Relaxed structures from a DFT study of interstitial W in Sb2S3 (Pnma)

They can include metastable forms and reference structures, such as a clean host or a free molecule. Learned potentials proposed many of the starting structures, and made any amorphous part.

A periodic cell (S72Sb48W, charge -2), relaxed in r2SCAN+rVV10:
121
Lattice="0 11.4668 -11.2231 0 -11.4668 -11.2231 -11.522 0 -11.2231" pbc="T T T"
Sb -9.548 -1.195 -27.994
Sb -11.519 -4.575 -27.296
S -7.678 1.45 -26.953
S -11.489 -2.298 -26.332
S -7.702 -2.275 -26.335
Sb -9.564 2.542 -25.623
S -9.598 -5.24 -25.541
S -9.657 6.274 -25.51
S -5.739 0.446 -24.22
S -9.654 0.478 -24.221
Sb -9.627 -3.219 -24.029
Sb -5.771 -3.157 -23.932
S -11.508 -8.033 -23.459
S -7.625 3.369 -23.44
S -7.69 -4.337 -22.772
S -7.733 7.232 -22.784
Sb -11.505 1.18 -22.455
Sb -7.605 1.134 -22.44
Sb -3.871 1.146 -22.443
Sb -9.641 -6.93 -21.621
Sb -5.778 4.841 -21.567
S -5.767 -1.648 -21.397
S -9.571 -1.508 -21.383
S -1.97 -1.514 -21.38
Sb -9.472 4.615 -21.402
S -9.623 10.035 -21.359
S -9.585 2.263 -20.734
S -1.946 2.265 -20.71
S -9.665 -9.163 -20.62
S -5.791 1.609 -20.439
Sb -7.712 -2.719 -20.151
Sb -3.821 -2.726 -20.143
Sb -7.689 8.918 -20.12
S -7.713 -6.26 -19.867
S -3.816 -6.264 -19.874
S -11.422 5.213 -19.82
S -4.06 5.247 -19.762
S -7.488 5.24 -19.741
W -5.764 3.484 -19.115
S -7.658 -0.685 -18.612
S -3.884 -0.683 -18.616
S -11.5 -0.526 -18.617
S -0.044 -0.506 -18.619
S -7.671 10.941 -18.59
Sb -7.708 -8.287 -18.344
Sb -11.455 3.177 -18.269
Sb -0.066 3.183 -18.252
Sb -8.067 2.273 -18.039
Sb -3.472 2.273 -18.026
S -9.605 8.051 -17.854
S -9.613 -3.471 -17.809
S -5.769 -3.542 -17.771
S -1.924 -3.452 -17.815
S -5.764 8.026 -17.829
S -9.613 -7.156 -17.095
S -5.755 -7.193 -17.117
S -1.907 -7.168 -17.096
S -9.504 4.228 -17.116
S -2.03 4.238 -17.13
Sb -9.639 -1.157 -16.924
Sb -1.894 -1.132 -16.933
S -5.782 4.45 -16.882
Sb -5.765 -1.269 -16.793
Sb -5.766 10.31 -16.839
Sb -7.66 6.856 -16.112
Sb -3.873 6.873 -16.108
Sb -7.702 -4.595 -16.022
Sb -3.849 -4.598 -16.023
S -3.832 -10.029 -15.739
S -7.604 1.511 -15.66
S -3.968 1.513 -15.67
S -0.019 1.512 -15.714
S -3.834 9.192 -15.107
S -7.688 -2.325 -15.048
S -3.85 -2.328 -15.046
Sb -5.779 3.044 -14.76
Sb -5.768 -8.925 -14.409
Sb -1.974 -8.927 -14.425
Sb -9.705 2.639 -14.356
Sb -1.834 2.638 -14.351
S -5.767 -5.227 -14.27
S -1.877 -5.187 -14.296
S -1.933 6.226 -14.309
S -5.775 6.33 -14.322
S -1.893 -10.97 -12.962
S -1.985 0.537 -12.987
S -9.56 0.552 -12.966
S -5.766 0.689 -12.947
Sb -9.641 -3.148 -12.783
Sb -5.768 -3.142 -12.816
Sb -1.896 -3.148 -12.786
Sb -1.914 8.249 -12.798
S -0.035 3.417 -12.285
S -3.909 -8.069 -12.166
S -7.732 3.51 -12.097
S -3.805 3.509 -12.1
S -3.8 -4.233 -11.56
S -3.852 7.119 -11.558
S -0.003 -4.301 -11.52
S -0.011 7.175 -11.513
Sb 0 -10.269 -11.185
Sb -7.617 1.181 -11.243
Sb -3.9 1.178 -11.248
Sb -1.919 4.527 -10.409
Sb -5.782 4.569 -10.381
Sb -2.064 -6.861 -10.198
S -5.766 -1.458 -10.16
S -1.9 -1.434 -10.142
S -5.763 2.305 -9.41
S -1.86 2.299 -9.406
Sb -3.838 -2.553 -8.899
Sb -0.003 -2.567 -8.892
Sb -0.003 8.911 -8.878
S -0.107 -6.252 -8.603
S -3.859 -0.528 -7.372
Sb -3.807 3.173 -7.132
S -1.937 -3.435 -6.63
Sb -1.979 -1.2 -5.567
Sb -0.025 -4.584 -4.837
S -0.007 1.491 -4.471
S -0.049 -2.303 -3.875

A periodic cell (S36Sb24W, charge -2), relaxed in r2SCAN+rVV10 with forces of up to 0.11 eV/Å left:
61
Lattice="0 0 -11.2231 0 -11.4668 0 -11.522 0 0" pbc="T T T"
Sb -5.677 -6.985 -10.883
Sb -9.579 -7.006 -10.562
W -4.587 -9.351 -10.375
Sb -1.962 -6.75 -10.307
S -5.871 -1.627 -10.06
S -1.958 -1.477 -10.082
S -9.661 -1.428 -10.111
S -9.603 -9.266 -9.626
S -2.288 -9.105 -9.606
S -7.667 -6.379 -8.921
S -0.005 -6.254 -8.805
Sb -7.82 -2.669 -8.835
Sb -3.855 -2.663 -8.789
Sb -0.018 -2.555 -8.843
S -3.758 -5.971 -8.653
S -5.547 -9.715 -8.42
S -7.752 -0.605 -7.35
S -3.794 -0.633 -7.294
S -0.034 -0.54 -7.328
Sb -7.726 -8.215 -7.194
Sb -3.768 -8.014 -7.161
Sb -0.027 -8.233 -7.029
S -5.787 -3.444 -6.564
S -1.914 -3.452 -6.5
S -9.654 -3.439 -6.51
S -9.655 -7.013 -5.994
S -5.84 -7.001 -6.013
S -1.77 -6.936 -5.82
Sb -5.785 -1.162 -5.61
Sb -9.612 -1.14 -5.563
Sb -1.908 -1.168 -5.524
S -3.888 -9.834 -4.77
Sb -0.027 -4.537 -4.771
S -7.855 -9.937 -4.713
S -0.1 -9.893 -4.742
Sb -7.708 -4.543 -4.748
Sb -3.857 -4.542 -4.745
S -7.698 -2.255 -3.834
S -3.881 -2.263 -3.829
S -0.02 -2.262 -3.786
Sb -5.77 -8.781 -3.367
Sb -9.653 -8.921 -3.282
Sb -2.008 -8.882 -3.336
S -9.591 -5.164 -3.004
S -5.781 -5.13 -3.017
S -1.954 -5.128 -3.007
S -5.876 -11.12 -2.309
S -1.903 -11.083 -2.14
S -9.743 -11.002 -1.947
Sb -9.606 -3.11 -1.504
Sb -1.92 -3.079 -1.487
Sb -5.766 -3.092 -1.428
S -7.696 -8.063 -1.281
S -4.051 -8.131 -1.323
S -0.097 -8.069 -1.08
Sb -3.932 -0.005 -0.709
S -11.518 -4.24 -0.277
S -7.731 -4.247 -0.253
S -3.825 -4.209 -0.269
Sb -11.339 -10.31 -0.147
Sb -7.011 -10.255 -0.109

A periodic cell (S72Sb48W, charge -2), relaxed in r2SCAN+rVV10:
121
Lattice="0 11.4668 -11.2231 0 -11.4668 -11.2231 -11.522 0 -11.2231" pbc="T T T"
Sb -9.545 -1.151 -28.085
Sb -11.487 -4.578 -27.339
S -7.92 1.41 -27.246
S -7.684 -2.275 -26.358
S -11.515 -2.334 -26.312
Sb -9.624 2.459 -25.789
S -9.582 -5.211 -25.56
S -9.625 6.29 -25.562
S -5.843 0.316 -24.768
S -9.691 0.444 -24.366
Sb -9.625 -3.171 -24.048
Sb -5.784 -3.183 -23.968
S -7.635 3.363 -23.838
S -11.52 3.434 -23.471
Sb -3.9 0.027 -23.148
S -7.718 -4.31 -22.773
S -7.728 7.241 -22.805
Sb -6.97 1.243 -22.573
Sb -11.268 1.152 -22.548
Sb -5.67 4.489 -22.306
Sb -9.683 -6.94 -21.764
W -4.496 2.208 -21.67
Sb -9.512 4.561 -21.655
S -5.82 -1.596 -21.366
S -9.642 -1.451 -21.429
S -1.915 -1.506 -21.392
S -9.621 10.038 -21.425
S -2.215 2.321 -20.916
S -9.714 -9.222 -20.817
S -9.427 2.267 -20.796
Sb -7.699 8.892 -20.2
Sb -7.78 -2.618 -20.094
Sb -3.845 -2.644 -20.097
S -7.563 5.19 -20.079
Sb -11.495 8.902 -20.141
S -7.792 -6.283 -20.008
S -3.866 -6.207 -20.003
S -11.421 5.223 -20.026
S -5.483 1.84 -19.727
S -3.699 5.458 -19.691
S -7.719 10.913 -18.66
S -3.779 -0.617 -18.601
S -7.727 -0.549 -18.649
S -0.016 -0.542 -18.635
Sb -11.437 3.211 -18.469
Sb -7.647 3.305 -18.471
Sb -7.731 -8.329 -18.409
Sb -3.739 3.386 -18.283
Sb -0.047 3.191 -18.211
S -9.666 -3.424 -17.862
S -5.793 -3.445 -17.906
S -5.772 8.047 -17.868
S -1.902 -3.496 -17.848
S -9.606 8.003 -17.837
S -5.826 -7.144 -17.292
S -9.635 -7.111 -17.196
S -9.606 4.376 -17.163
S -5.749 4.371 -17.114
Sb -5.777 -1.186 -16.904
Sb -1.874 -1.201 -16.884
Sb -9.641 -1.146 -16.909
S -1.736 4.457 -16.91
Sb -5.756 10.322 -16.895
Sb -7.742 -4.559 -16.087
Sb -3.84 -4.589 -16.101
Sb -7.692 6.916 -16.096
Sb -3.87 6.96 -16.105
S -3.778 -9.921 -15.988
S -0.149 1.436 -15.926
S -11.445 1.516 -15.913
S -7.67 1.439 -15.809
S -3.877 1.465 -15.831
S -7.706 -2.273 -15.152
S -3.88 -2.323 -15.13
S -3.872 9.238 -15.147
Sb -1.906 -8.86 -14.703
Sb -5.712 -8.833 -14.604
Sb -5.783 2.513 -14.528
Sb -1.948 2.515 -14.519
Sb -9.593 2.586 -14.543
S -5.814 -5.197 -14.372
S -1.962 -5.22 -14.36
S -5.764 6.304 -14.332
S -1.956 6.341 -14.317
S -1.816 -11.017 -13.352
S -9.601 0.523 -13.053
S -5.739 0.521 -12.989
S -1.923 0.486 -13.012
Sb -5.789 -3.15 -12.862
Sb -1.94 -3.164 -12.884
Sb -9.636 -3.141 -12.831
Sb -1.953 8.345 -12.764
S -4.045 -8.116 -12.693
S -0.06 -8.033 -12.381
S -7.707 3.436 -12.251
S -3.828 3.442 -12.22
S -0.031 -4.273 -11.598
S -3.872 -4.222 -11.594
S -0.011 7.206 -11.567
S -3.85 7.165 -11.549
Sb -0.022 -10.271 -11.428
Sb -3.741 1.161 -11.273
Sb -7.681 1.193 -11.232
Sb -1.883 4.511 -10.576
Sb -5.809 4.575 -10.439
Sb -2.05 -6.727 -10.199
S -5.797 -1.437 -10.199
S -1.955 -1.42 -10.215
S -5.804 2.298 -9.479
S -1.913 2.32 -9.467
Sb -0.033 -2.521 -8.962
Sb -3.853 -2.526 -8.94
S -0.035 -6.252 -8.722
S -3.86 -0.504 -7.429
S -0.028 -0.503 -7.43
Sb -3.833 3.204 -7.323
S -1.949 -3.394 -6.617
S -1.878 4.325 -6.067
Sb -1.932 -1.128 -5.622
Sb -0.075 -4.515 -4.861
S -0.047 -2.226 -3.886

A periodic cell (S36Sb24W, charge -4), relaxed in r2SCAN+rVV10 with forces of up to 0.13 eV/Å left:
61
Lattice="0 0 -11.2231 0 -11.4668 0 -11.522 0 0" pbc="T T T"
Sb -0.063 -10.188 -11.07
Sb -3.756 -10.239 -11.023
Sb -5.675 -6.813 -10.272
Sb -1.895 -6.466 -10.258
S -1.94 -1.592 -10.334
S -9.649 -1.489 -10.293
S -5.792 -1.488 -10.303
Sb -9.649 -6.729 -10.106
S -5.691 -9.075 -9.385
S -9.669 -9.045 -9.391
S -1.892 -9.688 -9.333
Sb -3.917 -2.677 -9.07
Sb 0 -2.689 -9.068
Sb -7.724 -2.586 -8.991
S -7.665 -6.195 -8.569
S -3.649 -6.144 -8.516
S -0.182 -6.099 -8.442
W -1.916 -7.84 -7.814
S -3.794 -0.638 -7.575
S -7.702 -0.499 -7.573
S -0.041 -0.644 -7.533
Sb -4.123 -9.143 -6.886
Sb -7.646 -8.343 -6.91
Sb -11.218 -9.118 -6.826
S -9.613 -3.412 -6.815
S -5.76 -3.398 -6.833
S -1.922 -3.477 -6.67
S -9.631 -7.203 -5.934
S -5.658 -7.215 -5.94
Sb -5.708 -1.119 -5.864
Sb -9.653 -1.135 -5.822
S -1.958 -6.857 -5.604
Sb -1.882 -1.217 -5.553
Sb -0.176 -4.799 -5.098
Sb -3.767 -4.718 -5.059
Sb -7.731 -4.578 -4.976
S -7.682 -9.881 -4.605
S -3.773 -9.93 -4.352
S -0.117 -9.866 -4.372
S -7.681 -2.275 -4.076
S -3.854 -2.231 -4.024
S -0.014 -2.213 -4.022
Sb -5.798 -8.807 -3.21
S -9.559 -5.172 -3.23
S -5.799 -5.188 -3.231
S -1.941 -5.077 -3.214
Sb -9.576 -8.756 -3.09
Sb -1.943 -8.655 -3.027
S -9.476 -10.9 -1.853
S -5.839 -10.879 -1.831
Sb -5.772 -3.141 -1.781
S -1.935 -10.81 -1.674
Sb -9.537 -3.135 -1.743
Sb -1.892 -3.007 -1.72
S -11.493 -7.979 -0.959
S -7.68 -7.936 -1.047
S -3.828 -7.971 -0.828
S -11.477 -4.234 -0.563
S -3.828 -4.225 -0.555
S -7.663 -4.26 -0.457
Sb -7.667 -10.237 -0.166

A periodic cell (S72Sb48W, charge -4), relaxed in r2SCAN+rVV10:
121
Lattice="0 11.4668 -11.2231 0 -11.4668 -11.2231 -11.522 0 -11.2231" pbc="T T T"
Sb -11.201 2.247 -29.339
Sb -9.532 -1.126 -28.192
S -7.776 1.468 -27.042
S -7.689 -2.299 -26.313
Sb -9.54 2.664 -25.726
S -9.625 -5.184 -25.531
S -9.587 6.182 -25.522
S -5.933 0.433 -24.275
S -9.614 0.584 -24.179
Sb -5.803 -3.181 -23.996
Sb -9.602 -3.142 -24.035
S -7.645 3.467 -23.351
S -11.462 3.528 -23.312
S -7.739 -4.292 -22.76
S -11.51 7.107 -22.808
S -7.65 7.19 -22.764
Sb -7.647 1.144 -22.506
Sb -11.497 1.234 -22.404
Sb -3.748 1.092 -22.331
Sb -9.478 4.528 -21.585
Sb -5.615 4.57 -21.455
Sb -9.714 -6.829 -21.393
S -1.9 -1.676 -21.423
S -5.738 -1.582 -21.398
S -9.614 9.939 -21.395
S -9.64 -1.424 -21.337
S -9.76 -9.186 -20.733
S -5.618 2.247 -20.691
S -1.902 1.679 -20.601
S -9.566 2.294 -20.599
Sb -3.889 -2.761 -20.135
Sb -11.482 8.728 -20.145
Sb -7.676 8.909 -20.135
Sb -7.72 -2.581 -20.033
S -3.862 -6.259 -19.852
S -7.832 -6.277 -19.83
S -11.494 5.214 -19.827
S -7.516 5.173 -19.843
S -3.63 5.244 -19.699
W -1.875 3.498 -19.006
S -3.807 -0.645 -18.7
S -0.015 -0.642 -18.67
S -7.649 -0.491 -18.668
S -7.692 10.947 -18.642
Sb -11.491 3.168 -18.316
Sb -7.769 -8.366 -18.159
Sb -7.573 3.097 -18.159
Sb -4.117 2.271 -18.081
S -9.605 -3.447 -17.861
S -5.776 -3.43 -17.92
S -9.598 8.021 -17.86
S -1.913 -3.498 -17.845
S -5.755 8.022 -17.81
S -5.79 -7.174 -17.122
S -1.932 -7.196 -17.098
S -9.557 4.299 -17.121
S -5.69 4.271 -17.056
S -9.576 -7.173 -16.977
Sb -5.806 -1.104 -17.04
Sb -1.913 -1.245 -16.847
S -1.942 4.494 -16.793
Sb -5.636 10.274 -16.753
Sb -9.712 -1.273 -16.652
Sb -0.292 6.539 -16.199
Sb -7.873 -4.645 -16.101
Sb -0.018 -4.578 -16.063
Sb -3.885 6.807 -16.079
Sb -7.666 6.896 -16.065
Sb -3.902 -4.58 -16.034
S -3.927 -10.037 -15.755
S -7.552 1.49 -15.827
S -11.484 1.472 -15.739
S -3.713 1.53 -15.617
S -0.07 1.522 -15.613
S -11.505 -2.275 -15.094
S -7.728 -2.35 -15.1
S -3.836 -2.303 -15.106
S -0.024 -2.306 -15.102
S -3.889 9.178 -15.06
Sb -5.806 2.67 -14.509
Sb -5.706 -8.963 -14.384
Sb -9.667 2.52 -14.354
Sb -1.889 2.876 -14.441
Sb -1.917 -8.968 -14.282
S -5.771 -5.211 -14.318
S -1.937 -5.21 -14.31
S -5.817 6.235 -14.282
S -1.974 6.313 -14.292
S -9.41 0.419 -13.086
S -1.937 -11.089 -12.999
S -5.713 0.59 -12.979
Sb -9.577 -3.235 -12.873
S -1.912 0.707 -12.921
Sb -5.777 -3.172 -12.84
Sb -1.936 -3.136 -12.84
Sb -1.898 8.342 -12.666
S -0.021 -8.211 -12.387
S -3.818 -8.2 -12.306
S -7.693 3.468 -12.198
S -3.877 3.538 -12.091
S -3.86 -4.225 -11.564
S -0.004 -4.212 -11.558
S -3.844 7.127 -11.584
Sb -7.681 1.157 -11.339
Sb -3.823 1.238 -11.182
Sb -0.076 -10.359 -11.125
Sb -5.807 4.523 -10.4
Sb -1.883 4.609 -10.314
Sb -1.9 -6.569 -10.207
S -5.766 -1.415 -10.163
S -1.945 -1.404 -10.158
S -5.794 2.298 -9.405
S -1.91 2.319 -9.4
Sb -3.861 -2.523 -8.914
Sb -0.022 -2.528 -8.904
S -0.194 -6.189 -8.432
S -3.821 -0.559 -7.327
S -0.048 -0.565 -7.295
Sb -3.864 3.161 -7.102
S -1.96 -3.495 -6.525
Sb -1.847 -1.213 -5.478

A periodic cell (S36Sb24W, charge -4), relaxed in r2SCAN+rVV10 with forces of up to 0.13 eV/Å left:
61
Lattice="0 0 -11.2231 0 -11.4668 0 -11.522 0 0" pbc="T T T"
Sb -7.722 -10.462 -11.061
Sb -9.72 -6.981 -10.452
Sb -2.012 -6.945 -10.464
Sb -5.854 -6.747 -10.464
S -5.715 -1.536 -10.103
S -1.911 -1.446 -10.117
S -9.611 -1.504 -10.03
S -1.94 -9.235 -9.458
S -9.73 -9.216 -9.387
S -5.695 -9.132 -9.344
Sb -3.813 -2.701 -8.881
Sb -7.608 -2.818 -8.791
S -7.748 -6.323 -8.71
S -0.062 -6.318 -8.653
S -3.772 -6.284 -8.641
Sb -11.477 -2.685 -8.55
S -7.66 -0.622 -7.502
S -3.754 -0.583 -7.458
Sb -3.817 -8.454 -7.366
S -0.023 -0.506 -7.414
Sb -7.595 -8.527 -7.318
Sb -0.008 -8.415 -7.239
S -9.59 -3.482 -6.797
S -5.723 -3.443 -6.748
S -1.877 -3.453 -6.622
S -5.774 -7.244 -6.13
S -9.543 -7.253 -6.022
S -1.896 -7.265 -5.923
Sb -5.73 -1.191 -5.697
Sb -9.498 -1.115 -5.643
Sb -1.944 -1.135 -5.592
S -7.847 -10.222 -5.008
S -3.767 -10.159 -4.697
Sb -11.461 -4.648 -4.681
Sb -7.651 -4.587 -4.706
Sb -3.691 -4.606 -4.687
S -11.47 -10.031 -4.565
S -3.844 -2.252 -3.95
S -7.656 -2.217 -4.005
S -11.433 -2.293 -3.949
Sb -1.955 -8.851 -3.706
Sb -5.406 -8.101 -3.644
Sb -9.94 -7.993 -3.624
S -9.48 -5.131 -3.059
S -1.857 -5.147 -3.063
S -5.765 -5.103 -3.039
W -7.533 -9.383 -2.93
S -1.964 -10.926 -1.818
S -9.322 -10.907 -1.747
S -6.03 -10.91 -1.736
Sb -5.729 -3.157 -1.166
Sb -1.556 -2.638 -1.128
Sb -10.13 -2.444 -1.109
S -0.015 -8.07 -0.98
S -3.866 -7.993 -0.935
S -7.702 -8.099 -0.824
Sb -0.001 -10.407 -0.234
S -3.832 -4.354 -0.18
S -0.013 -4.368 -0.213
Sb -3.878 -10.288 -0.114
S -7.497 -4.409 -0.106

A periodic cell (S72Sb48W, charge -4), relaxed in r2SCAN+rVV10:
121
Lattice="0 11.4668 -11.2231 0 -11.4668 -11.2231 -11.522 0 -11.2231" pbc="T T T"
Sb -11.515 -2.638 -31.002
S -11.505 -0.471 -29.837
Sb -11.49 3.162 -29.713
Sb -9.498 -1.117 -28.102
S -7.696 1.461 -26.993
S -7.639 -2.209 -26.384
S -11.504 -2.285 -26.291
Sb -9.656 2.621 -25.856
S -9.515 -5.093 -25.548
S -9.62 6.352 -25.536
S -5.756 0.539 -24.256
S -9.667 0.573 -24.276
Sb -9.6 -3.062 -23.986
Sb -5.732 -3.089 -23.73
S -7.702 3.45 -23.49
S -11.437 -7.998 -23.375
S -11.501 -4.261 -22.829
S -7.736 -4.285 -22.754
Sb -11.469 -10.332 -22.657
S -11.476 7.131 -22.634
S -7.437 7.126 -22.584
Sb -7.725 1.169 -22.529
Sb -3.881 1.211 -22.484
Sb -9.577 4.566 -21.725
Sb -5.86 4.613 -21.718
Sb -9.657 -6.885 -21.602
S -9.594 -1.471 -21.425
S -5.744 -1.466 -21.41
S -1.863 -1.433 -21.308
S -9.559 10.025 -21.29
S -9.662 2.241 -20.832
S -5.753 2.235 -20.811
S -1.923 2.28 -20.716
S -9.647 -9.082 -20.459
Sb -3.892 -2.67 -20.175
Sb -7.55 8.794 -20.158
Sb -7.76 -2.651 -20.07
S -7.699 5.1 -19.987
S -3.875 5.178 -19.962
S -11.464 5.174 -19.912
S -7.729 -6.164 -19.823
S -3.765 -6.205 -19.838
S -3.813 -0.554 -18.706
S -7.658 -0.55 -18.729
S -7.676 10.926 -18.657
Sb -7.665 -8.259 -18.488
Sb -3.801 3.058 -18.494
Sb -7.634 2.839 -18.361
S -9.562 -3.429 -18.016
S -5.747 -3.432 -17.935
S -1.863 -3.421 -17.918
S -9.61 8.084 -17.888
S -5.717 8.069 -17.897
S -5.816 4.252 -17.296
S -9.504 4.267 -17.242
S -2.044 4.272 -17.179
S -9.66 -7.228 -17.129
S -5.705 -7.203 -17.105
S -1.823 -7.228 -17.124
Sb -9.601 -1.15 -16.93
Sb -5.84 -1.156 -16.914
Sb -2.04 -1.095 -16.893
Sb -5.657 10.315 -16.886
S -7.866 1.342 -16.247
Sb -3.99 -4.56 -16.088
S -3.711 1.342 -16.084
Sb -7.847 -4.559 -16.039
Sb -0.016 -4.541 -16.031
Sb -3.661 6.905 -15.977
Sb -7.556 6.959 -16.023
Sb -11.508 -4.676 -15.918
S -3.812 -10.033 -15.776
S -11.435 1.455 -15.807
S -0.031 1.455 -15.802
S -11.491 -2.261 -15.258
S -3.854 -2.268 -15.191
S -7.695 -2.227 -15.22
S -3.78 9.25 -15.161
Sb -9.986 3.433 -14.876
Sb -2.085 2.674 -14.847
Sb -5.435 3.421 -14.838
Sb -1.815 -8.834 -14.745
Sb -5.732 -8.893 -14.561
S -1.941 -5.193 -14.362
S -5.809 -5.154 -14.341
S -1.852 6.331 -14.293
S -5.714 6.367 -14.305
W -7.574 2.144 -14.105
S -1.801 -10.899 -13.054
S -2.097 0.613 -13.088
S -9.281 0.576 -12.994
S -6.038 0.626 -13.009
Sb -1.912 -3.164 -12.852
Sb -5.767 -3.167 -12.635
S -3.795 -8.027 -12.281
Sb -10.002 -2.523 -12.331
S -0.089 3.489 -12.254
Sb -1.41 8.929 -12.339
S -3.903 3.567 -12.083
S -7.707 3.441 -12.036
S -3.77 -4.308 -11.569
Sb -3.891 1.196 -11.425
S -4.021 7.139 -11.36
Sb -0.052 1.209 -11.326
Sb -7.708 1.058 -11.085
Sb -1.999 -6.918 -10.471
Sb -1.889 4.576 -10.475
Sb -5.679 4.685 -10.352
S -5.73 -1.447 -10.175
S -1.926 -1.429 -10.22
S -1.903 2.327 -9.44
S -5.725 2.426 -9.241
Sb -0.029 -2.511 -8.902
Sb -3.773 -2.521 -8.845
S -0.093 -6.224 -8.667
S 0 -0.473 -7.475
S -3.826 -0.465 -7.436
Sb -0.03 3.109 -7.255
Sb -3.892 3.15 -7.261
S -1.927 -3.381 -6.716
Sb -1.861 -1.177 -5.604

A periodic cell (S36Sb24W, charge -4), relaxed in r2SCAN+rVV10 with forces of up to 0.12 eV/Å left:
61
Lattice="0 0 -11.2231 0 -11.4668 0 -11.522 0 0" pbc="T T T"
Sb -3.726 -10.735 -10.917
Sb -9.374 -7.064 -10.832
Sb -5.66 -6.47 -10.608
Sb -1.869 -6.98 -10.401
S -5.754 -1.613 -10.004
S -9.682 -1.51 -10.041
S -1.829 -1.559 -9.946
S -9.53 -9.259 -9.724
S -1.923 -9.296 -9.492
S -5.75 -9.386 -8.963
S -7.641 -6.325 -8.923
S -0.121 -6.282 -8.791
Sb -11.479 -2.783 -8.806
Sb -7.736 -2.685 -8.806
Sb -3.793 -2.712 -8.763
S -3.818 -6.249 -8.717
Sb -7.614 -8.353 -7.453
S -7.717 -0.616 -7.373
Sb -3.872 -8.338 -7.347
S -11.503 -0.66 -7.306
S -3.839 -0.62 -7.33
Sb -0.1 -8.112 -6.922
S -5.788 -3.474 -6.537
S -1.939 -3.45 -6.479
S -9.547 -3.481 -6.409
S -5.801 -7.199 -6.099
S -1.931 -6.983 -5.757
S -9.822 -6.92 -5.774
Sb -5.779 -1.157 -5.655
Sb -1.871 -1.176 -5.504
Sb -9.689 -1.114 -5.516
S -7.823 -10.02 -4.873
Sb -11.458 -4.657 -4.783
S -11.452 -10.056 -4.663
S -4.033 -9.984 -4.669
Sb -3.758 -4.559 -4.654
Sb -7.67 -4.52 -4.693
S -3.827 -2.247 -3.782
S -0.016 -2.213 -3.844
S -7.653 -2.259 -3.716
Sb -5.945 -8.794 -3.577
Sb -9.647 -8.863 -3.549
Sb -2.284 -8.913 -3.093
S -9.626 -5.088 -2.957
S -5.715 -5.08 -2.945
S -1.883 -5.096 -2.93
S -5.837 -10.873 -2.036
S -9.499 -10.87 -1.863
S -2.148 -10.966 -1.733
S -4.043 -7.832 -1.636
Sb -9.609 -2.98 -1.487
Sb -5.722 -3.009 -1.488
Sb -1.827 -3.021 -1.432
S -7.533 -7.705 -1.221
S -0.036 -8.08 -1.129
S -3.723 -4.152 -0.258
S -7.717 -4.114 -0.301
Sb -7.45 -11.027 -0.151
S -11.475 -4.237 -0.225
Sb -11.314 -10.3 -0.101
W -5.641 -9.039 -0.143
